DFT results

With MACE-MPA-0 (machine-learned potential), we obtain for a (110) slab of orthorhombic CoCuAl₂ (space group Cmme) (4.2-Å-thick slab) a surface energy γ of 1.42 J/m2.
Calculations on hexagonal CrNiAs (space group P6̄2m) with DFT-PBE yield a density of states N(E) averaged over approximately EF ± 0.4 eV of 0.539 states/eV per atom, a spin polarization around the Fermi energy of 28.11 % and a largest local spin magnetic moment μ_spin of 2.799 μB. In the lab, it shows an ordered moment of 1.25 μB (powder, for Cr, neutron diffraction).
With DFT-PBEsol, we obtain for monoclinic Zr₂Nb₃Si₂N₃ (space group Cm) a formation energy of -1.03 eV/atom.
Calculations on Bi_Te (3-fold site) in a sheet of Sb₂Te₃ (diantimony tritelluride) (substituted fraction x = 1/21) with PBE+D4 (remark: doubtful) yield a vacuum work function of 4.95 eV.
Calculations on a (111) slab of bcc elemental iron (space group Im3̄m) (10.6-Å-thick slab) with DFT-PBE yield a calculated band gap of 0.00 eV. In the lab, bulk Fe (Im-3m) shows a band gap of 0 eV (a metal, no gap).
Calculations on orthorhombic Nb₆B₃C (space group Amm2) with DFT-PBEsol yield a density of states N(E) averaged over approximately EF ± 0.4 eV of 0.279 states/eV per atom and a ΔH_mix relative to Nb₃B₂ (P4/mbm) and Nb₃C₂ (P4/mbm) of -14.49 meV/atom.
Calculations on monoclinic InGaAl₂O₆ (space group Cm) with SevenNet-l3i5 (machine-learned potential) yield a shear sound speed (polycrystalline) of 3.589 km s⁻¹ and an elastic Debye temperature θD of 535.0 K.
Calculations on Cu5Zn2 (space group R-3m) with PET-OMat-S (machine-learned potential) (remark: without LO-TO splitting) yield a highest-frequency Γ mode without LO–TO splitting of 239 cm-1.
Calculations on neutral v_Hf (site 2 of 2) in rhombohedral Hf₃TiC₄ (space group R3̄m) (32 atoms per supercell) with DFT-PBE yield a density of states N(E) averaged over approximately EF ± 0.4 eV of 0.301 states/eV per atom.
Calculations on monoclinic TiPdSi₂ (space group P2₁/m) with DFT-PBE (remark: doubtful: it includes the strain energy of another functional's geometry) yield a formation energy of -0.49 eV/atom.
Calculations on a (110) slab of chalcopyrite cadmium tin diarsenide (space group I4̄2d) (8.6-Å-thick slab) with DFT-PBEsol yield an E_vac − E_CBM of 4.35 eV. Experiment gives CdSnAs2 (I-42d) an electron affinity of 4.9 eV.
Calculations on tetragonal SiGeC₂ (space group P4̄m2) with DFT-PBE yield an average ε∞ of 7.575 and an isotropically averaged refractive index n(λ → ∞) of 2.752.